Calculated properties

r2SCAN+D3(BJ) gives SO2 (space group I4_1/amd) a volume per atom of 11 Å³ per atom. In the lab, SO2 (Aea2) shows a volume of 18.45 Å³/atom (143 K, diffraction). GFN1-xTB (tight binding) predicts that Ag12CuAu (space group Cmmm) (+1% axial strain in the [100] direction) has a volume per atom of 19 Å³ per atom. r2SCAN gives Pb2CGe (space group R3m) a volume per atom of 25 Å³ per atom. LDA predicts that In2SeS (space group P-6m2) has a volume per atom of 26 Å³ per atom. PBEsol gives HfZr5GaSb2 (space group Amm2) ((001) in-plane biaxial strain of -2%) a volume per atom of 21 Å³ per atom. EAM (force field) gives Zr2TiCo3Cu6 (space group Cmcm) (remark: doubtful: it relaxed to a cell whose proportions differ from the given one's by over 8%) a volume per atom of 13 Å³ per atom. MACE-MPA-0 (machine-learned potential) gives Tl2NbBr6 (space group C2/m) a volume per atom of 35 Å³ per atom. SevenNet-l3i5 (machine-learned potential) predicts that PbMgYTaO6 (space group F-43m) has a volume per atom of 13 Å³ per atom. r2SCAN predicts that SrAgSn (space group P-62m) has a volume per atom of 27 Å³ per atom. r2SCAN+D4 gives C10H8N2S2 (space group P2_1/c) (at a pressure of 1 GPa) a volume per atom of 10 Å³ per atom. Experimentally, C10H8N2S2 (P21/c) at ambient pressure has a volume of 10.94 Å³/atom (153 K, diffraction). r2SCAN gives Na2MnSnO4 (space group P2/m) (ferromagnetic) a volume per atom of 12 Å³ per atom. HSE06 predicts that BaMg2Si2O7 (space group C2/c) ((001) in-plane biaxial strain of +4.5%) (remark: doubtful) has a volume per atom of 14 Å³ per atom. Experimentally, unstrained BaMg2Si2O7 (C2/c) has a volume of 13.19 Å³/atom (diffraction). HISS predicts that Pd4NiCoSn2 (space group Pmmm) has a volume per atom of 15 Å³ per atom. LDA gives SiTe2 (space group I4/mcm) (at a pressure of 3 GPa) a volume per atom of 24 Å³ per atom. PBEsol+SOC predicts that UV2 (space group Fd-3m) (+1.5% uniaxial strain along [001]) has a volume per atom of 16 Å³ per atom. LDA predicts that Fe2Sn (space group P-3m1) has a volume per atom of 14 Å³ per atom. Experiment gives Fe2Sn (P63/mmc) a volume of 13.45 Å³/atom (diffraction). r2SCAN predicts that Rb2Na2Cu2SbP (space group Pm) has a volume per atom of 27 Å³ per atom. r2SCAN gives FeRhPdMn (space group I-4m2) (at a pressure of 3 GPa) (remark: doubtful: it relaxed to a cell whose proportions differ from the given one's by over 8%) a volume per atom of 14 Å³ per atom. r2SCAN+D3(BJ) gives Pd3TeS3Se2 (space group P3m1) a volume per atom of 19 Å³ per atom. rVV10 gives CCl3F (space group Pnma) (at 6 GPa) a volume per atom of 17 Å³ per atom. PBEsol predicts that Hf3GeO (space group Cmcm) (-2.4% axial strain in the [100] direction) has a volume per atom of 16 Å³ per atom. HSE06 predicts that KBe2F5 (space group C2) (-1% axial strain in the [001] direction) has a volume per atom of 14 Å³ per atom. r2SCAN gives AgCdGaTe3 (space group Cm) (Cm order with 57% unlike pairs) a volume per atom of 32 Å³ per atom. SevenNet-l3i5 (machine-learned potential) predicts that UPO (space group P4/nmm) has a volume per atom of 14 Å³ per atom. HSE06 gives Al4B2N2As3P (space group P1) (at a pressure of 10 GPa) a volume per atom of 14 Å³ per atom. PBEsol gives CaAgSb (space group Pnma) ((001) in-plane biaxial strain of +0.5%) a volume per atom of 24 Å³ per atom. When unstrained CaAgSb (Pnma) is measured, the volume is 24.75 Å³/atom (diffraction). HSE06 gives Mg2YPO6 (space group R3) a volume per atom of 10 Å³ per atom. PBEsol gives Fe8PtNi (space group P3m1) a volume per atom of 12 Å³ per atom. PBEsol predicts that YGe2 (space group I4_1/amd) has a volume per atom of 21 Å³ per atom. GFN1-xTB (tight binding) gives Ga3AlNAs3 (space group P3m1) a volume per atom of 21 Å³ per atom. r2SCAN+D3(BJ) predicts that C4H8N10O8 (space group P-1) (-1.5% biaxial strain in the (001) plane) has a volume per atom of 9 Å³ per atom. When unstrained C4H8N10O8 (P-1) is measured, the volume is 9.79 Å³/atom (296 K, diffraction). r2SCAN predicts that Pd5Cu4 (space group I4/mmm) ((100) in-plane biaxial strain of +1%) has a volume per atom of 14 Å³ per atom.